r2SCAN+D3(BJ) predicts that MgZn2In2O6 (space group #160) has a one-third of the trace of the high-frequency dielectric tensor of 4.072 and a n_avg (long-wavelength limit, mean over directions) of 2.018.
DFT-r2SCAN predicts that Cu2AlBSe4 (space group #82) (+1.5% uniaxial strain along [001]) (remark: without LO-TO splitting) has a highest phonon wavenumber at q = 0 (without LO–TO splitting) of 536 cm⁻¹.
DFT-PBEsol gives CsSrH2F (space group P4/mmm) (+2% biaxial strain in the (001) plane) (remark: without LO-TO splitting) a highest phonon wavenumber at q = 0 (without LO–TO splitting) of 968 cm⁻¹.
DFT-PBEsol gives Ta4InC2P (space group #187) an elastic constant C33 of 334.7 GPa, an elastic constant C44 of 151.3 GPa, a Hill-averaged Poisson ratio of 0.259, a longitudinal sound velocity vl (polycrystalline) of 5.330 km s⁻¹, a vt (polycrystal) of 3.041 km s⁻¹ and a ΘD (elastic) of 414.5 K.
DFT-r2SCAN predicts that NiCo2Ga3 (space group P4/mmm) has a bulk modulus B of 192 GPa.
DFT (LDA) predicts that Hf3InN (space group #47) (remark: doubtful: it includes the strain energy of another functional's geometry) has a ΔHf of -0.97 eV atom⁻¹.
DFT-HSE06 gives NbPd2 (space group #71) a calculated band-gap energy of 0.00 eV.
BEEF-vdW predicts that Sc3Co6ZnIn2 (space group #12) has a ΔHf of -0.18 eV atom⁻¹.
DFT-r2SCAN gives ordered AlP0.5Sb0.5 (space group #156) (-1.5% uniaxial strain along [11-20]) an a-axis length of 4.100 Å, a c lattice constant of 6.804 Å, a crystal density of 3.499 g/cm^3, an average nearest-neighbor distance of 2.448 Å, a minimum first-shell coordination distance d_min of P of 2.379 Å and a maximum first-shell P–neighbour separation r_max of 2.467 Å.
DFT-PBEsol gives Nb2CuAl (space group #139) a calculated band-gap energy of 0.00 eV.
DFT-r2SCAN predicts that ScMnNiRh (space group #47) has a magnetization M of 1.16 μB/atom.
MS2 gives GaB2N2P (space group #119) (at 9 GPa) a V/N of 9.4 A^3/atom.
LMBJ gives HfGeO4 (space group I-4m2) an electron effective mass of 0.65 mₑ.
r2SCAN+rVV10 predicts that Ta4GeSn3 (space group P-43m) (remark: doubtful) has an average DOS within approximately ±0.2 eV of the Fermi level of 0.817 states/eV per atom.
DFT-PBEsol gives PGaSO6 (space group #149) an electron effective mass of 0.55 mₑ.
In the lab, SiO2 (quartz, P3121) shows a refractive index of 1.543 (single crystal, at 755 nm). HSE06+BSE gives fluorite-type SiO2 an index of refraction at 589 nm (excitons included) of 2.066.
AM05 predicts that AuCd-type MoPt (-1.6% biaxial strain in the (010) plane) has an average DOS within approximately ±0.2 eV of the Fermi level of 0.758 states/eV per atom, a Fermi velocity averaged over the Fermi surface of 3.558 10⁵ m/s, an E_strain of 15.78 meV per atom and a half-trace of the in-plane stress tensor (compression negative) of -10.55 GPa.
evGW0@r2SCAN predicts that Na3LiB2F10 (space group #12) has a calculated band-gap energy of 12.27 eV.
rSCAN gives PtCu2Al (space group #216) an average DOS within approximately ±0.2 eV of the Fermi level of 0.300 states/eV per atom and a Fermi velocity averaged over the Fermi surface of 10.75 10⁵ m/s.
GFN1-xTB (tight binding) predicts that GaAl6P7 (space group #160) has a lowest optical phonon frequency at Γ (imaginary shown as negative) of 47.15 cm⁻¹.
DFT-r2SCAN predicts that SrCaPt3Zn (space group #160) has an average DOS within approximately ±0.4 eV of the Fermi level of 0.333 states/eV per atom, a highest Γ-point phonon frequency of the simulation cell of 218.4 cm⁻¹ and a ΔH_mix relative to Ca2Pt3Zn (R-3m) and Sr2Pt3Zn (R-3m) of 8.260 meV per atom.
DFT-r2SCAN gives NbAgCo3Ni (space group R3m) (+0.75% biaxial strain in the (0001) plane) a V/N of 12.9 A^3/atom.
Measurements on TlBr (Fm-3m) find a = 6.56 Å (film). Measurements on TlBr (Pm-3m) find a density of 7.45 g/cm³ (298 K). DFT-r2SCAN predicts that rock-salt TlBr has an a-axis length of 6.684 Å, a crystal density of 6.325 g/cm^3 and an average nearest-neighbor distance of 3.342 Å.
DFT-PBEsol predicts that Sn2Si3C4Ge (space group #119) (remark: without LO-TO splitting) has a highest phonon wavenumber at q = 0 (without LO–TO splitting) of 708 cm⁻¹.
Measurements on NaHF2 (R-3m) find a density of 2.14 g/cm³. DFT-r2SCAN gives NaHF2 (space group Pnnm) an a-axis length of 4.690 Å, a unit cell dimension b of 5.494 Å, a c lattice constant of 3.378 Å, a crystal density of 2.365 g/cm^3, an average nearest-neighbor distance of 1.426 Å and an average nearest-neighbor distance for fluorine atoms of 1.136 Å.
DFT-PBEsol predicts that stannite Cu2HgGeTe4 has a lowest optical phonon frequency at Γ (imaginary shown as negative) of 35.88 cm⁻¹, a lattice thermal conductivity at 300 K, averaged over x, y and z of 3.251 W/(m K), an in-plane (⊥ c) lattice thermal conductivity at 300 K of 3.541 W/(m K), a κL along the c axis at 300 K of 2.671 W/(m K) and an orientation-averaged phonon thermal conductivity at 300 K for isotopically pure material of 3.287 W/(m K).
DFT-PBEsol gives Mg2Hg2SeS3 (space group #6) (remark: doubtful) a direction-averaged hole mass mh (harmonic mean) of 0.634 mₑ.
PET-MAD-S 1.6+D3(BJ) (machine-learned potential) predicts that ordered Cs0.2K0.8F (space group #12) has a bulk modulus B of 34 GPa.
DFT-PBEsol predicts that AuAsO4 (space group I-4) (remark: doubtful) has a direction-averaged hole mass mh (harmonic mean) of 3.578 mₑ.
HISS predicts that BaSrS2O6 (space group #148) (on the lattice of BaSrSe2O6) has a calculated Eg (direct) of 6.589 eV.
PET-MAD-S 1.6 (machine-learned potential) gives Cd3HgZn3S7 (space group #160) (remark: without LO-TO splitting) a highest phonon wavenumber at q = 0 (without LO–TO splitting) of 341 cm⁻¹.
rSCAN gives Nb4B2SnSb (space group #187) an average DOS within approximately ±0.2 eV of the Fermi level of 0.308 states/eV per atom.